With PET-OMat-S (machine-learned potential), we obtain for the Au-Ni-Zn compound AuNi2Zn [I-4m2, No. 119] a C44 of 59.80 GPa, a VRH Poisson's ratio of 0.370, a polycrystalline P-wave velocity of 4.229 km s⁻¹, a vt (polycrystal) of 1.923 km s⁻¹ and an elastic Debye temperature θD of 273.0 K. With LDA, we obtain for KTaF6 [Fm-3m] (remark: doubtful: it includes the strain energy of another functional's geometry) a formation energy from the elements of -3.39 eV atom⁻¹. Calculations on WHfGeSi3 [P4mm, No. 99] with PET-OMAD-S (machine-learned potential) yield a formation energy from the elements of -0.37 eV atom⁻¹. With GFN1-xTB (tight binding), we obtain for 3R-molybdenum disulfide [R3m, No. 160] (under uniaxial strain of -1.5% in the [11-20] direction) (remark: doubtful: it relaxed to a cell whose proportions differ from the given one's by over 8%) a frequency of the lowest Γ-point optical mode (negative values denote imaginary frequencies) of 239.2 cm-1. Calculations on Ca2PdSe [R-3m] with r2SCAN yield a mass density of 4.265 g/cc, an average distance from each atom to its closest neighbor of 2.955 Å, a length of lattice vector a of 4.143 Å, a lattice parameter c of 20.87 Å and an avg. NN distance at the Ca site (6 neighbors) of 2.957 Å. With PBEsol, we obtain for wurtzite MgSe [P63mc] (+1.5% uniaxial strain along [11-20], other dimensions held) an E_strained − E_unstrained of 1.199 meV/atom and a σ_uniaxial (tensile > 0) of 1.010 GPa. With PBEsol, we obtain for the Ba-Rh-Zn compound BaRh2Zn3 [P6/mmm, No. 191] a C33 of 184.8 GPa, a C44 of 58.67 GPa, a VRH Poisson's ratio of 0.328, a polycrystalline P-wave velocity of 4.231 km s⁻¹, a vt (polycrystal) of 2.139 km s⁻¹ and an elastic Debye temperature θD of 270.8 K. In the lab, unstrained SnPt3 (Pm-3m) shows a volume of 16.00 Å³/atom (diffraction). Calculations on L12 SnPt3 (+1% (001) biaxial strain) with rev-vdW-DF2 yield a cell volume per atom of 16.9 Å3/atom. With HSE06, we obtain for pyrite-type SiN2 (-2.4% (001) biaxial strain) a theoretical lowest direct band-gap energy E_dir of 7.324 eV. Calculations on PdNi2InSb [P3m1] (at 5 GPa) with MACE-MPA-0 (machine-learned potential) yield a frequency of the lowest Γ-point optical mode (negative values denote imaginary frequencies) of 76.61 cm-1. Calculations on Zn2Mg2STe3 [Pmm2, No. 25] with PBEsol0+SOC yield a cell volume per atom of 27.7 Å3/atom. Calculations on Li3TaSe4 [P-43m] with PET-OMat-S (machine-learned potential) yield a B0 of 9 GPa. With PBEsol, we obtain for the magnesium cadmium beryllium sulfide MgCd2BeS4 [Pm, No. 6] a cell volume per atom of 21.2 Å3/atom. Calculations on the gold zinc germanide AuZn2Ge [P6_3/mmc, No. 194] with r2SCAN yield a cell volume per atom of 17.4 Å3/atom. With rVV10, we obtain for HfPt3S3Se5 [Pm] (remark: doubtful: the gap is so narrow that the bands may be crossed or inverted) a theoretical bandgap energy of 0.04 eV. With PBEsol, we obtain for SrCaMg4Si2Sn2 [Amm2, No. 38] a B0 of 48 GPa.